Computed values

r²SCAN gives O₅Si₂Sr (space group C2/c) a density-of-states mass of the electrons of 0.48 mₑ, a density-of-states mass of the holes of 3.99 mₑ, an electrons' least distance to the next band, among the states near their edge of 0.94 eV, an electron mass in the lightest direction of 0.47 mₑ, an electron mass in the heaviest direction of 0.51 mₑ and a distance from the electrons' edge to the other spin's of 0.00 eV.
HSE06 predicts that Nb₂O₁₁Sr₆ (space group P1) has a volume of 15 Å³/atom.
r²SCAN gives B₂Cu₂S₃Se (space group C2) a lattice thermal conductivity along a at 300 K by the Boltzmann equation in r2SCAN of 9.70 W/(m K), a lattice thermal conductivity along b at 300 K by the Boltzmann equation in r2SCAN of 7.74 W/(m K), a lattice thermal conductivity along c at 300 K by the Boltzmann equation in r2SCAN of 9.57 W/(m K), a free path beyond which half of the heat is carried at 300 K by the Boltzmann equation in r2SCAN of 184.3 nm, a mean lattice thermal conductivity with one isotope of each element at 300 K by the Boltzmann equation in r2SCAN of 9.11 W/(m K) and a share of the heat-carrying phonons' scattering that is by four-phonon collisions at 300 K by the Boltzmann equation in r2SCAN of 7.0 %.
r²SCAN predicts that Al₂COTi₄ (space group P3̄m1) has a phonon-limited resistivity at 300 K along the best direction in r2SCAN, with any correction for spin-orbit coupling of 27.07 μΩ cm and a product of density and phonon-limited resistivity at 300 K of 157.3 μΩ cm g/cm³.
r²SCAN predicts that GaMg₃ (space group Pm3̄m) has a density of 2.97 g/cm³, an energy above competing phases of 44 meV/atom, a cohesive energy of 2.08 eV/atom and a states at Fermi level of 0.37 per eV per atom.
r²SCAN predicts that Ge₂Mn₁₃ (space group P1̄) has a calculated band gap of 0.0 eV.
r²SCAN predicts that NdNiO3 (space group Pnma) (remark: 4f moments left out) has a largest atomic moment of 0.97 μB, a magnetisation of 0.21 T, a size of the spin polarisation at Fermi level of 100 % and a lead of parallel spins over the best other order of 16 meV per magnetic atom. Experiment gives NdNiO3 (Pnma) an ordered moment of 2 μB (perovskite, for Nd, 0.2 K, large-moment Nd site).
r²SCAN gives MgRu₆Zr₅ (space group P3̄m1) a bulk modulus of 185 GPa.
Meep, on r²SCAN+U with the gap of HSE06 predicts that double perovskite Ba₂MoNiO₆ has a wire grid's extinction ratio at 193 nm of 3.6 dB and a wire grid's transmittance at 193 nm of 52 %.
HSE06 predicts that Al2GeSe (space group P-4m2) has a calculated band gap of 1.2 eV.
HSE06 gives BaLa₄O₁₅Ti₄ (space group P3c1) an electronic permittivity of 4.87, a lowest optical vibration at Γ of 42 cm⁻¹ and a highest vibration at Γ, with the longitudinal shift of 808 cm⁻¹.
HSE06 gives F₂OTe (space group P2₁) a calculated least direct gap of 5.69 eV.
r²SCAN predicts that a (101̄1)-oriented BiO₆RuTi surface (space group P312) has a surface energy of 0.8 J/m2.
r²SCAN predicts that ilmenite-type AsLiO₃ has a magnetic moment of 0.0 μB/atom.
r²SCAN+rVV10 gives Au₇Li₂Pd₃ (space group Fmmm) a density of 14.93 g/cm³, an energy above competing phases of 27 meV/atom, a cohesive energy of 3.87 eV/atom and a states at Fermi level of 0.30 per eV per atom.
r²SCAN gives Mg2CdZnS4 (space group I-42m) a bulk modulus of 64 GPa.
r²SCAN predicts that Dy2Hg3 (space group I4/mmm) has a density of 12.65 g/cm³, an energy above competing phases of 52 meV/atom and a states at Fermi level of 0.48 per eV per atom.
PBEsol gives rock-salt CNb (space group Fm3̄m) a resistivity at 300 K of 18 μΩ cm. In experiments on it, the resistivity is 34 μΩ cm (293 K).
r²SCAN+rVV10 gives SiSn₃Zr₅ (space group P6₃/mcm) a density of 7.35 g/cm³, an energy above competing phases of -50 meV/atom, a cohesive energy of 5.83 eV/atom and a states at Fermi level of 0.51 per eV per atom.
r²SCAN predicts that the (131) surface of TaZnAl (space group Cmcm) has a surface energy of 2.3 J/m2.
r²SCAN predicts that a (120)-oriented Ta₇W₅ surface (space group Cmmm) has a surface energy of 3.1 J/m2.
r²SCAN predicts that Al₂Fe₃Ge (space group P6₃/mmc) has a formation energy of -0.1 eV/atom.
r²SCAN gives a (010)-oriented GaHf₂NZr surface (space group Cmcm) a work function of 4.9 eV.
HSE06+D3 predicts that Bi₂O₅Te (space group Aem2) has a calculated band gap of 3.2 eV. In the lab, it shows a band gap of 3.21 eV.